formula & space group & case & expt. & theory & remark & room-temperature resistivity [μΩ-cm] \\
\hline
Zr2Ni & I4/mcm & at 1.5 GPa & - & PBEsol & - & 63 \\
hcp Hf & - & -1% (0001) biaxial strain & unstrained Hf (hcp, P63/mmc): resistivity 35.1 μΩ cm (293 K) & PBEsol & - & 30 \\
rock-salt HfN & Fm-3m & -1.2% biaxial strain in the (110) plane & unstrained HfN (Fm-3m): resistivity 33 μΩ cm (295 K, handbook value) & PBEsol & - & 11 \\
Ag & - & P = 5 GPa & Ag (Fm-3m) at ambient pressure: resistivity 1.6 μΩ cm (bulk) & PBEsol & - & 1 \\
Al & - & -0.5% (110) biaxial strain & unstrained Al (fcc, Fm-3m): resistivity 2.66 μΩ cm (300 K, eddy current conductivity) & r2SCAN & doubtful: the k-mesh, or the interpolation on it, may be too coarse & 2 \\
AlCu$_{3}$ & P-6m2, No. 187 & - & - & PBEsol & - & 4 \\
HfNbN$_{2}$ & P-6m2, No. 187 & - & - & PBEsol & doubtful & 32 \\
CuRu$_{3}$ & P-6m2, No. 187 & same cell size and shape as MoRu$_{3}$ & - & PBEsol & - & 12 \\
kotulskite (PdTe) & - & - & resistivity 61.7 μΩ cm (NiAs-type hexagonal, single crystal, 300 K, four-probe resistivity) & PBEsol & - & 22 \\
shandite Ni$_{3}$Sn$_{2}$S$_{2}$ & - & - & resistivity 40 μΩ cm (polycrystal, 98% dense, 300 K, Linseis LSR3-800) & PBEsol & - & 43 \\
Ta$_{3}$Si & Pm-3n, No. 223 & same cell size and shape as V$_{3}$Si & - & PBEsol & - & 21 \\
Pd & Fm-3m & -3% biaxial strain in the (001) plane & unstrained Pd (Fm-3m): resistivity 10.54 μΩ cm (polycrystal, 293 K, handbook value) & r2SCAN & - & 10 \\
φ-AgIn2 & I4/mcm & at 4 GPa & - & r2SCAN & - & 10 \\
D022-TiGa3 & I4/mmm & - & - & PBEsol & - & 12 \\
C15 TaV$_{2}$ & Fd-3m, No. 227 & - & - & r2SCAN & doubtful & 115 \\
purple plague (AuAl$_{2}$) & Fm-3m, No. 225 & - & resistivity 7.9 μΩ cm (face-centred cubic) & PBEsol & - & 6 \\
CHf$_2$N$_2$W & P3m1, No. 156 & - & - & PBEsol & - & 47 \\
delta-AuSn & P63/mmc & +3% biaxial strain in the (11-20) plane, other dimensions held & unstrained AuSn (nickel arsenide structure, P63/mmc): resistivity 10 μΩ cm (298 K, approximate) & PBEsol & - & 13 \\
VNb$_{2}$CN$_{2}$ & P-6m2, No. 187 & - & - & PBEsol & - & 16 \\
WMo & Cmmm & - & - & PBEsol & - & 5 \\
CaCu$_{5}$ & P6/mmm, No. 191 & same cell size and shape as CaPd$_{5}$ & - & PBEsol & - & 11 \\
AgAl$_{5}$ & P2/m, No. 10 & - & - & PBEsol & - & 6 \\
RhCu & P3m1 & - & - & PBEsol & - & 12 \\
HfMoSi4 & P4/mmm & - & - & r2SCAN & - & 19 \\